Cu2BeSiTe4 (I-42m, #121) was studied in HSEsol, where its calculated Eg equals 0.87 eV.

In3GaP4 (I-42m, #121) was studied in r2SCAN+rVV10, where its theoretical density equals 4.65 g/cc, its E_compound − E_competing phases equals 11 meV per atom and its atomisation energy per atom equals 3.53 eV per atom.

ZrGeTe3 (Pnma, #62) was studied in r2SCAN+rVV10, where its theoretical density equals 5.69 g/cc, its E_compound − E_competing phases equals 57 meV per atom and its atomisation energy per atom equals 4.11 eV per atom.

Within r2SCAN, CuHg2GaS4 (I-42m, #121) is found to have an atomic volume of 22.1 Å³/atom.

Sn(SeO4)2 (C2/c) (temperature: 300) was studied in HSE06+D3, where its maximum directional lattice thermal conductivity κ_lat at room temperature (BTE with HSE06 force constants) equals 3.67 W/m-K, its Tr(κL)/3 of the isotope-pure crystal at room temperature from the phonon Boltzmann equation with HSE06 equals 1.82 W/m-K, its HSE06-BTE ratio of four-phonon to total scattering for heat-conducting modes at room temperature equals 22.0 %, its mean free path above which phonons carry half of the heat at room temperature (Boltzmann transport, HSE06) equals 15.7 nm, its lattice thermal conductivity κa at room temperature (Boltzmann transport, HSE06 hybrid functional) equals 2.03 W/m-K and its lattice thermal conductivity κb at room temperature from HSE06 BTE calculations equals 1.08 W/m-K.

The (110) surface of Dy11Ni4In9 (Cmmm) (no spin) was studied in r2SCAN, where its E_surf equals 1.11 J m⁻².

Within r2SCAN, chalcopyrite CuBSe2 (I-42d) is found to have an ion-clamped dielectric constant of 8.83, a min ω_opt(Γ) of 78 cm-1, a frequency of the highest optical mode at the Γ point (LO–TO splitting included) of 594 cm-1 and an inverse effective dielectric constant (1/ε∞ − 1/ε_0) of 0.0122.

Within G0W0 from r2SCAN, Pt3Au (Pm-3m, #221) is found to have a G0W0 electron lifetime at 2 eV of 5.8 fs, a G0W0 electron inelastic scattering length at 2 eV of 5.8 nm, a G0W0 electron inelastic scattering length at 5 eV of 3.06 nm, a τh at 2 eV (G₀W₀) of 2.3 fs and a hole IMFP at 2 eV (G0W0) of 1.1 nm.

AgCdAlTe3 (Cc, #9) was studied in r2SCANh, where its calculated Eg equals 1.57 eV.

Na4CoO3 (Cc, #9) was studied in r2SCAN+U, where its theoretical density equals 2.85 g/cc and its E_compound − E_competing phases equals 0 meV per atom.

The (100) surface of B2 ScCd (Pm-3m) was studied in r2SCAN, where its E_surf equals 1.39 J m⁻².

Within r2SCAN, Mg2Ni3Zn (P63/mmc) is found to have an atomic volume of 13.4 Å³/atom.

Sc2BiO (P4/nmm, #129) was studied in r2SCAN, from the optical spectrum, where its plasma frequency of the conduction electrons equals 3.26 eV.

Within r2SCAN, Cu4Te5Se (Pmmn, #59) is found to have a shear modulus of elasticity of 14 GPa and a modulus of elasticity of 38 GPa.

ZnAl10O16(0001) (R3m, #160) was studied in r2SCAN, where its E_surf equals 1.25 J m⁻².

Within DD-r2SCANH with spin-orbit coupling, stannite-type Cu2CdSiTe4 is found to have a DD-r²SCANH direct–fundamental gap difference Eg,dir − Eg of 0.03 eV.

HfZr5N4 (C2/m, #12) was studied in r2SCAN, where its electrical resistivity due to phonon scattering at room temperature in the direction of highest conductivity, calculated with r²SCAN equals 33.05 micro-ohm cm, its resistivity ratio of the least conductive to the most conductive direction at the r2SCAN level equals 3.19, its r2SCAN electron-phonon resistivity at 77 K in the Ziman approximation equals 6.38 micro-ohm cm, its temperature coefficient of resistivity (TCR) due to electron-phonon scattering at room temperature, calculated with r2SCAN equals 0.408 % per K, its τ_Drude (300 K, r2SCAN) equals 7.7 fs and its plasma energy ħω_p (r2SCAN) equals 3.43 eV.

Within HSE06, Na2Ba3(CN2)4 (P2_1/c, #14) is found to have a calculated smallest direct band-gap energy Eg,dir of 4.56 eV and a calculated band gap with SOC of 4.56 eV.

Within r2SCAN, Hf2ZrC2 (R-3m) is found to have a theoretical density of 10.31 g/cc, an E_compound − E_competing phases of 42 meV per atom, an atomisation energy per atom of 7.60 eV per atom and a N(EF) of 0.49 per eV per atom.

Within r2SCAN, TaNi4Al3 (R-3m, #166) is found to have a magnetic moment of 0.00 μB per atom.

Co2Ni4Cu (R-3m, #166) was studied in r2SCAN, where its shear modulus of elasticity equals 95 GPa and its modulus of elasticity equals 247 GPa.

MgNi6ZnN2 (Fm-3m, #225) was studied in isotropic Eliashberg theory in r2SCAN, where its Tc (isotropic Migdal–Eliashberg) equals 11.1 K.

Within r2SCAN, Ru3Ir7 (C2/m) is found to have a calculated Eg of 0.00 eV.

Ca4TeSe3 (R3m, #160) was studied in G0W0 from r2SCAN (with r2SCAN's spin-orbit coupling added), where its smallest direct bandgap in single-shot GW (G₀W₀) with spin–orbit effects equals 3.77 eV and its calculated energy of the minimum direct gap above Eg in G₀W₀ with SO coupling equals 0.00 eV.

CaCu5-type YCu5 was studied in r2SCAN, for the best-conducting or the mean polarisation (remark: above a zero of ε1 at 3.98 eV that is too damped to count), where its lowest plasmon energy for the most conductive or the average polarisation equals 12.59 eV.

LiPd (P-6m2, #187) was studied in r2SCAN, where its E_form equals -0.41 eV per atom.

PdGeTe4 (P2/m) was studied in rev-vdW-DF2, where its E_form equals -0.18 eV per atom.

Within PBEsol, BaPd2As2 (P4/mmm) is found to have a ρel-ph (T = 300 K, lowest-resistivity direction) of 32.51 micro-ohm cm, a resistivity anisotropy ρ_max/ρ_min of 2.02, a phonon-limited electrical resistivity at 77 K from the Ziman formula of 8.06 micro-ohm cm, a temperature coefficient of the phonon-limited resistivity at room temperature of 0.346 % per K, a Drude scattering time τ at room temperature of 7.3 fs and a plasma frequency (PBEsol) of 4.15 eV.

In experiments on Sr2CoTeO6 (P21/c), the ordered moment is 2.25 μB (for Co, 4 K, neutron powder diffraction). Sr2CoTeO6 (R-3) was studied in r2SCAN+U, where its max. atomic moment equals 2.61 μB, its saturation magnetic polarisation Js equals 0.00 T and its energetic preference for ferromagnetism over the lowest-lying alternative ordering equals -15 meV per magnetic atom.

In experiments on MgSc2Se4 (Fd-3m), the band gap is 2.3 eV (powder, optical absorption). Within DD-r2SCANH with spin-orbit coupling, spinel MgSc2Se4 (Fd-3m) is found to have a calculated Eg of 2.27 eV.

takedaite (tricalcium borate) was studied in r2SCANh, where its ion-clamped dielectric constant equals 2.92, its min ω_opt(Γ) equals 78 cm-1 and its frequency of the highest optical mode at the Γ point (LO–TO splitting included) equals 1390 cm-1.

Within the Bethe-Salpeter equation for an X-ray absorption spectrum (on r2SCAN's bands), α-NaVO3 (C2/c) (element: O, site: O3) (remark: at one of O's 3 sites) is found to have a BSE absorption cross-section at the first O K-edge peak of 2.03 Mb.